Calculated properties

r2SCAN+rVV10 run on Gd2TeS2 in P-3m1, T/K = 300 finished: phononic part of the thermal conductivity for heat flow along the crystallographic a axis = 3.6 W m⁻¹ K⁻¹, LTC along the b-axis = 3.6 W m⁻¹ K⁻¹, lattice thermal conductivity along the c axis = 4.0 W m⁻¹ K⁻¹
DFT-r2SCAN run on chalcopyrite CuGaS2, T/K = 300 finished: lattice thermal conductivity = 11 W m⁻¹ K⁻¹, lattice thermal conductivity without isotope scattering = 11 W m⁻¹ K⁻¹, lattice thermal conductivity at a grain size of 100 nm = 4.2 W m⁻¹ K⁻¹, lattice component of thermal diffusivity = 5.6 mm²/s, isochoric volumetric heat capacity = 2.00 MJ/(m³ K), mode-heat-capacity-weighted average anharmonic linewidth as a percentage of frequency = 2.8; vs measured: thermal conductivity 9.3 W/(m K) (295 K)